formula & symmetry & system & method & remark & result & experiment \\
\hline
rhombohedral AgSbTe$_2$ & R$\bar{3}$m & - & rSCAN & doubtful & average DOS within approximately ±0.2 eV of the Fermi level 0.185 states/eV per atom & - \\
B2 ZrRu & Pm-3m & -3% biaxial strain in the (001) plane & WC & - & average DOS within approximately ±0.2 eV of the Fermi level 0.356 states/eV per atom; strain-induced change in total energy 37.65 meV per atom; mean in-plane normal stress in the tension-positive convention -11.93 GPa & - \\
trigonal Hf$_2$NbCN$_2$ & P3m1 & on the lattice of Hf2ZrCN2 & DFT (PBEsol) & - & average DOS within approximately ±0.2 eV of the Fermi level 0.306 states/eV per atom; unscreened plasma energy averaged over polarisation directions 6.489 eV; ħω_p,ab 6.939 eV; Drude ħω_p (c-axis component) 5.478 eV; direction-averaged resistivity scaling figure of merit (ρ$_{0λ}$) 9.184 10⁻¹⁶ Ω m²; basal-plane ρλ 7.926 10⁻¹⁶ Ω m² & - \\
face-centered cubic Ag & - & at 3 GPa & DFT (PBEsol) & - & average DOS within approximately ±0.2 eV of the Fermi level 0.260 states/eV per atom; Fermi-surface average of v$_F$ 14.23 10⁵ m/s; isotropic shear modulus μ (Hill approximation) 40.02 GPa; polycrystalline Young's modulus (Hill) 109.4 GPa; elastic tensor component C$_{11}$ 165.6 GPa; elastic tensor component C$_{12}$ 123.6 GPa & Ag (Fm-3m) at ambient pressure: shear modulus 28 GPa (single crystal), Young's modulus 82.7 GPa (isotropic), C11 124 GPa (single crystal, 300 K), C12 93.7 GPa (single crystal, 298 K) \\
hexagonal TaVC$_2$ & P$\bar{6}$m2 & - & DFT-LDA & - & average DOS within approximately ±0.2 eV of the Fermi level 0.561 states/eV per atom; Fermi-surface average of v$_F$ 4.543 10⁵ m/s & - \\
hexagonal Au$_2$AgSn & P$\bar{6}$m2 & - & DFT (PBE) & - & average DOS within approximately ±0.2 eV of the Fermi level 0.496 states/eV per atom; Fermi-surface average of v$_F$ 7.561 10⁵ m/s & - \\
NiCu2Ag & P4/mmm & - & LDA (VWN) & - & average DOS within approximately ±0.2 eV of the Fermi level 0.528 states/eV per atom & - \\
nickeline (NiAs) & - & - & DFT-LDA & - & average DOS within approximately ±0.2 eV of the Fermi level 0.546 states/eV per atom & - \\
hexagonal IrAl$_3$ & P6$_3$/mmc & -3% biaxial strain in the (0001) plane & r2SCAN+SOC & - & average DOS within approximately ±0.2 eV of the Fermi level 0.203 states/eV per atom; strain-induced change in total energy 41.69 meV per atom; mean in-plane normal stress in the tension-positive convention -15.57 GPa & - \\
Al2La & Fd-3m & on the lattice of Mg2La & DFT (PBE) & - & average DOS within approximately ±0.2 eV of the Fermi level 0.771 states/eV per atom & - \\
bcc Na & - & - & r2SCAN meta-GGA & - & average DOS within approximately ±0.2 eV of the Fermi level 0.443 states/eV per atom; Fermi-surface average of v$_F$ 11.20 10⁵ m/s; isotropic shear modulus μ (Hill approximation) 2.88 GPa; polycrystalline Young's modulus (Hill) 7.69 GPa; elastic tensor component C$_{11}$ 8.80 GPa; elastic tensor component C$_{12}$ 7.19 GPa & shear modulus 2.53 GPa (bcc, 298 K), Young's modulus 6.8 GPa (bcc), C11 7 GPa (single crystal, 300 K), C12 6.22 GPa (cubic, single crystal, 299 K) \\
rhombohedral TaVWC$_2$ & R3m & on the lattice of HfVWC2 & DFT (PBE) & - & average DOS within approximately ±0.2 eV of the Fermi level 0.689 states/eV per atom & - \\
tetragonal SnAs & I4mm & on the lattice of SnP & DFT-LDA & - & average DOS within approximately ±0.2 eV of the Fermi level 0.217 states/eV per atom; Fermi-surface average of v$_F$ 15.49 10⁵ m/s & - \\
rhombohedral VNbCN & R3m & - & r2SCAN meta-GGA & - & average DOS within approximately ±0.2 eV of the Fermi level 0.412 states/eV per atom; Fermi-surface average of v$_F$ 4.693 10⁵ m/s; unscreened plasma energy averaged over polarisation directions 5.105 eV; ħω_p,ab 5.663 eV; Drude ħω_p (c-axis component) 3.748 eV; direction-averaged resistivity scaling figure of merit (ρ$_{0λ}$) 9.575 10⁻¹⁶ Ω m² & - \\
Hf2CSn MAX phase & P63/mmc & - & PW91 & - & average DOS within approximately ±0.2 eV of the Fermi level 0.381 states/eV per atom & - \\
cubic MgNiSb & F$\bar{4}$3m & on the lattice of MgPdSb & DFT-LDA & - & average DOS within approximately ±0.2 eV of the Fermi level 0.537 states/eV per atom; Fermi-surface average of v$_F$ 6.224 10⁵ m/s; largest atomic spin magnetic moment 0.000 μB & - \\
cubic LaH$_2$ & - & +2% biaxial strain in the (001) plane & r2SCAN meta-GGA & - & average DOS within approximately ±0.2 eV of the Fermi level 0.310 states/eV per atom; Fermi-surface average of v$_F$ 5.256 10⁵ m/s; unscreened plasma energy averaged over polarisation directions 3.921 eV; ħω_p,ab 3.850 eV; Drude ħω_p (c-axis component) 4.059 eV; direction-averaged resistivity scaling figure of merit (ρ$_{0λ}$) 17.54 10⁻¹⁶ Ω m² & LaH2 (Fm-3m): plasma energy 3.88 eV (film, ellipsometry) \\
tetragonal K$_2$CuBr$_4$ & P4/mmm & on the lattice of K2PdBr4 & DFT-LDA & doubtful & average DOS within approximately ±0.2 eV of the Fermi level 0.394 states/eV per atom & - \\
NaCl-type LaSb & - & - & DFT-LDA & doubtful & average DOS within approximately ±0.2 eV of the Fermi level 0.151 states/eV per atom & - \\
cubic Ta & Im$\bar{3}$m & - & optB88-vdW & - & average DOS within approximately ±0.2 eV of the Fermi level 1.366 states/eV per atom; Fermi-surface average of v$_F$ 5.888 10⁵ m/s & - \\
CsCl-type GaRu & - & - & optB88-vdW & - & average DOS within approximately ±0.2 eV of the Fermi level 0.980 states/eV per atom; Fermi-surface average of v$_F$ 4.424 10⁵ m/s & - \\
D022 TiAl$_3$ & - & - & DFT (PBE) & - & average DOS within approximately ±0.2 eV of the Fermi level 0.442 states/eV per atom; Fermi-surface average of v$_F$ 4.657 10⁵ m/s & - \\
AgCuRu & P3m1 & - & optB88-vdW & - & average DOS within approximately ±0.2 eV of the Fermi level 0.980 states/eV per atom; Fermi-surface average of v$_F$ 3.838 10⁵ m/s & - \\
trigonal Ti$_4$Mo$_2$CN & P$\bar{3}$m1 & - & DFT (PBE) & - & average DOS within approximately ±0.2 eV of the Fermi level 0.886 states/eV per atom & - \\
cubic Zr$_3$Si & Pm$\bar{3}$m & - & r2SCAN meta-GGA & - & average DOS within approximately ±0.2 eV of the Fermi level 0.844 states/eV per atom; Fermi-surface average of v$_F$ 3.779 10⁵ m/s; unscreened plasma energy averaged over polarisation directions 4.632 eV; direction-averaged resistivity scaling figure of merit (ρ$_{0λ}$) 10.79 10⁻¹⁶ Ω m² & - \\
cubic AgNi$_2$Sn & Fm$\bar{3}$m & - & r2SCAN meta-GGA & - & average DOS within approximately ±0.2 eV of the Fermi level 0.537 states/eV per atom; Fermi-surface average of v$_F$ 6.501 10⁵ m/s & - \\
CsCl-type ScAg & - & at 7.5 GPa & PW91 & - & average DOS within approximately ±0.2 eV of the Fermi level 0.809 states/eV per atom; Fermi-surface average of v$_F$ 4.533 10⁵ m/s & - \\
tetragonal Ta$_2$Co & I4/mcm & - & DFT (PBEsol) & - & average DOS within approximately ±0.2 eV of the Fermi level 0.831 states/eV per atom; unscreened plasma energy averaged over polarisation directions 3.735 eV; ħω_p,ab 3.772 eV; Drude ħω_p (c-axis component) 3.659 eV; direction-averaged resistivity scaling figure of merit (ρ$_{0λ}$) 12.44 10⁻¹⁶ Ω m²; basal-plane ρλ 12.39 10⁻¹⁶ Ω m² & - \\
SbAuPdSn & P3m1 & - & DFT-LDA & - & average DOS within approximately ±0.2 eV of the Fermi level 0.389 states/eV per atom; Fermi-surface average of v$_F$ 8.737 10⁵ m/s & - \\
hcp Cd & - & - & r2SCAN meta-GGA & - & average DOS within approximately ±0.2 eV of the Fermi level 0.196 states/eV per atom & - \\
cubic YPt$_3$ & Pm$\bar{3}$m & on the lattice of ScPt3 & DFT (PBE) & - & average DOS within approximately ±0.2 eV of the Fermi level 0.627 states/eV per atom; Fermi-surface average of v$_F$ 4.327 10⁵ m/s & - \\
CaF2-type PtGa$_2$ & - & at 2 GPa & DFT (PBEsol) & - & average DOS within approximately ±0.2 eV of the Fermi level 0.369 states/eV per atom; Fermi-surface average of v$_F$ 10.84 10⁵ m/s; unscreened plasma energy averaged over polarisation directions 8.337 eV; direction-averaged resistivity scaling figure of merit (ρ$_{0λ}$) 8.027 10⁻¹⁶ Ω m² & - \\